Computed values

Calculations on Mo1 S1 Se3 W1 [P3m1] (ε_biax = -2.25% in the (0001) plane) with GFN1-xTB (tight binding) yield an effective mass of electrons of 0.66 m_0.

Calculations on 1T-PtSe2 [P-3m1] (-2% biaxial strain in the (0001) plane) with optB88-vdW (remark: doubtful: it relaxed to a cell whose proportions differ from the given one's by over 8%) yield an electronic density of states near the Fermi level (within about 0.2 eV) of 0.084 states/eV per atom, a strain energy Es of 7.521 meV/atom and an avg. in-plane stress (+ = tension) of -2.945 GPa.

With MACE-MPA-0 (machine-learned potential), we obtain for HfCu [Pm-3m] an atomic volume of 16.9 A^3/atom.

With r²SCAN+rVV10, we obtain for Re1 S2 Se2 W1 [P-6m2] (ε_biax = +1.6% in the (11-20) plane) an electronic density of states near the Fermi level (within about 0.2 eV) of 0.398 states/eV per atom.

With MACE-MPA-0 (machine-learned potential), we obtain for Cd1 Se1 Sn1 Te1 [R3m] an atomic volume of 28.4 A^3/atom.

Calculations on a two-dimensional (2D) nanosheet of Cd2 In2 O5 with RPBE yield a CBM depth below vacuum of 6.51 eV.

With DFT-PBEsol, we obtain for potassium tellurite (K2TeO3) [P-3] (ε_biax = -1.5% in the (0001) plane) a strain energy Es of 2.403 meV/atom and an avg. in-plane stress (+ = tension) of -1.141 GPa.

Calculations on Br5 Na2 Rb3 [I4/mmm] (ε_biax = +3% in the (001) plane) with DFT-HSE06 yield a computed minimum direct energy gap of 4.870 eV.

With DFT-PBE, we obtain for a two-dimensional (2D) nanosheet of Hf1 Pt1 S2 Te2 (remark: doubtful) a work function of 4.46 eV.

With SevenNet-0 (machine-learned potential), we obtain for B1 C3 Mn1 Sc3 [Cm] an enthalpy of formation of -0.54 eV per atom.

With PET-OMat-S (machine-learned potential), we obtain for RuCoPtNi [Pmmm] a B0 of 209 GPa.

With DFT-PBE, we obtain for Co1 Fe1 Mn1 Pt1 [Pmmm] (ε_biax = +0.5% in the (100) plane) an atomic volume of 12.7 A^3/atom.

Calculations on B2 Co1 Pt1 [P2_1/m] with DFT-PBEsol yield a Pt-site bond length averaged over the 7 nearest neighbours of 2.329 Å.

Calculations on B2 N1 P1 [P-6m2] with HSE06@PBE yield a computed VBM–CBM gap of 0.67 eV.

With DFT-HSE06, we obtain for F8 Mn1 Ni3 [P2/m] (ε_biax = -2.4% in the (001) plane) a net spin moment of 0.25 μB/atom.

With PBEsol+D3(BJ), we obtain for 3R-tungsten disulfide [R3m] a hole eff. mass (directional harmonic avg.) of 0.535 m_0. Measurements on WS2 (single-layer 2H, P63/mmc) find a hole mass of 0.45 m_e (monolayer, doped, 85 K, ARPES).